DFT results

crystal & symmetry & method & cell volume per atom [A^3/atom] & measured \\
\hline
SrZrSe3 & Pnma & r²SCAN & 26.2 & - \\
Li5Ni2Fe5O12 & P2/m & r2SCAN+U & 9.1 & - \\
Ba1 S3 Sn1 & Pnma & HSE06+D3 & 23.4 & - \\
Hf3 Li5 Se8 & R-3m & r2SCAN+rVV10 & 19.8 & - \\
KRhCd3 & Imma & r²SCAN & 27.6 & - \\
Cu6 P5 Sr2 & I4/mmm & r²SCAN & 15.8 & volume = 16.06 Å³/atom (293 K, diffraction) \\
Nb4CrSi3 & I4/mcm & r²SCAN & 15.3 & - \\
Hf5 Si3 & P6$_{3}$/mcm & r²SCAN & 18.3 & - \\
Ge1 O4 Sn1 & Cmmm & r2SCANh & 10.6 & - \\
Ga1 Pt1 Ti6 & Pm-3 & r²SCAN & 16.0 & - \\
Ca1 O6 Te1 Ti1 & P312 & r²SCAN & 12.8 & - \\
Ge1 Hg1 Te4 Tl2 & I-42m & r2SCAN+rVV10 & 31.6 & volume = 30.85 Å³/atom (175 K, diffraction) \\
Au1 Ba1 La1 S3 & Cmcm & r2SCAN+rVV10 & 25.6 & - \\
Y5Ge6 & Cmmm & r2SCAN+rVV10 & 22.1 & - \\
Sr6Cu3N5 & P42mc & r²SCAN & 19.5 & volume = 19.63 Å³/atom (diffraction) \\
Fe13 Ge2 & P-1 & r²SCAN & 11.9 & - \\